Calculated properties

According to r2SCAN, orthorhombic ordered W0.5Mo0.5 (Cmmm) has a DOS within ~0.2 eV of EF of 0.477 states/eV per atom.

According to PBEsol, trigonal ordered Na0.5Li0.5S (P3m1) has a formation energy per atom of -0.89 eV per atom.

According to SevenNet-0 (machine-learned potential), cubic AlTb3 (Pm-3m) has a mean atomic volume of 27.2 Å³/atom.

According to PBE, tetragonal SnNiCu (I4/mmm) has a volumetric mass density of 8.794 g cm⁻³, a mean nearest-neighbour (NN) spacing of 2.563 Å, a lattice constant a of 3.720 Å, a c of 13.15 Å and a mean bond length between the Ni site and its 9 nearest neighbours of 2.607 Å.

At the GW (G0W0 from PBE) level, tetragonal aluminum tantalate (P-4m2) (on the lattice of ScTaO4) shows a calculated minimum direct band gap of 4.116 eV.

At the r2SCAN level, cubic ZrHfSrEuO6 (F-43m) shows a mean atomic volume of 14.0 Å³/atom.

According to MS2, tetragonal RhLaGe3 (I4mm) (+2% biaxial strain in the (001) plane, other dimensions held) has a DOS within ~0.2 eV of EF of 0.353 states/eV per atom.

According to PBE, orthorhombic TiMoHfN3 (Imm2) (+3% biaxial strain in the (001) plane) has a longest Mo bond length in the first coordination shell of 2.295 Å and a strain perpendicular to the (001) plane of -2.665 %.

According to LDA, trigonal BiSb5S6 (P3m1) has a calculated electronic band gap of 0.00 eV.

According to r2SCAN, Ruddlesden-Popper ZrSr2O4 (I4/mmm) (+2.4% biaxial strain in the (001) plane) (remark: doubtful) has an electron effective mass of 0.57 m_e.

At the HSE06 level, hexagonal cadmium telluride (P6_3mc) shows a calculated electronic band gap of 1.70 eV. In experiments on CdTe (P63mc), the band gap is 1.47 eV (film, UV-Vis absorption).

According to r2SCAN, orthorhombic MoTiH (Amm2) has a calculated electronic band gap of 0.00 eV.

At the r2SCAN level, NiAs-type chromium antimonide (started as Pnma) shows a total magnetic moment per atom of 1.54 Bohr magnetons per atom.

At the PET-MAD-S 1.6 (machine-learned potential) level, rhombohedral Ga7P6As (R3m) shows a formation energy per atom of -0.51 eV per atom.

According to SevenNet-l3i5 (machine-learned potential), cubic CuCdAuLa (F-43m) has a formation energy per atom of -0.43 eV per atom.

According to MACE-MPA-0 (machine-learned potential), monoclinic ordered Hf0.5Zr0.5GeO4 (Pm) has a bulk modulus of 195 GPa.